Simulation summary

DFT (r2SCAN) predicts that MgBeSi2As4 (I-4) has a stiffness matrix element C44 of 56.79 GPa, a VRH Poisson's ratio of 0.254, a vL (polycrystal) of 5.890 km s⁻¹, a speed of sound (shear waves, polycrystal) of 3.385 km s⁻¹ and a Debye temperature (elastic) of 404.6 K.
PET-OMat-S (machine-learned potential) gives AgIn4AlTe8 (P-42m, no. 111) a stiffness matrix element C44 of 14.10 GPa and a VRH Poisson's ratio of 0.266.
PET-OMat-S (machine-learned potential) predicts that HfCoAl (P-62m, no. 189) has a stiffness matrix element C44 of 100.2 GPa, a VRH Poisson's ratio of 0.297, a vL (polycrystal) of 4.989 km s⁻¹, a speed of sound (shear waves, polycrystal) of 2.681 km s⁻¹ and a Debye temperature (elastic) of 358.5 K.
PET-OMat-S (machine-learned potential) predicts that VNi2Zn (P4/mmm, no. 123) has a stiffness matrix element C44 of 107.8 GPa, a VRH Poisson's ratio of 0.305, a vL (polycrystal) of 5.762 km s⁻¹, a speed of sound (shear waves, polycrystal) of 3.054 km s⁻¹ and a Debye temperature (elastic) of 444.3 K.
SevenNet-0 (machine-learned potential) gives Y2Ga2Se (R-3m, no. 166) a stiffness matrix element C44 of 31.64 GPa, a VRH Poisson's ratio of 0.355, a vL (polycrystal) of 4.046 km s⁻¹, a speed of sound (shear waves, polycrystal) of 1.917 km s⁻¹ and a Debye temperature (elastic) of 226.7 K.
BLYP gives Cs2PdH4 (P42/mnm) a stiffness matrix element C44 of 3.24 GPa, a VRH Poisson's ratio of 0.316, a vL (polycrystal) of 2.220 km s⁻¹, a speed of sound (shear waves, polycrystal) of 1.151 km s⁻¹ and a Debye temperature (elastic) of 127.9 K.
PET-OMat-S (machine-learned potential) gives Pt5PdZn4 (P4/mmm, no. 123) a stiffness matrix element C44 of 74.89 GPa, a VRH Poisson's ratio of 0.346, a vL (polycrystal) of 4.131 km s⁻¹, a speed of sound (shear waves, polycrystal) of 2.005 km s⁻¹ and a Debye temperature (elastic) of 273.2 K.
MACE-MPA-0 (machine-learned potential) gives chalcopyrite ZnSnSb2 a stiffness matrix element C44 of 23.35 GPa, a VRH Poisson's ratio of 0.339, a vL (polycrystal) of 3.461 km s⁻¹, a speed of sound (shear waves, polycrystal) of 1.708 km s⁻¹ and a Debye temperature (elastic) of 179.4 K. Experiment gives it a longitudinal speed of sound of 4.028 km/s (polycrystal, 295 K, ultrasonic pulse echo), a transverse speed of sound of 2.3 km/s (corrected for porosity, at room temperature, by ultrasonic pulse echo, on a sintered polycrystal of 85% density) and a Debye temperature of 243 K (polycrystal, from elastic constants, from pulse-echo speeds of sound extrapolated to zero porosity).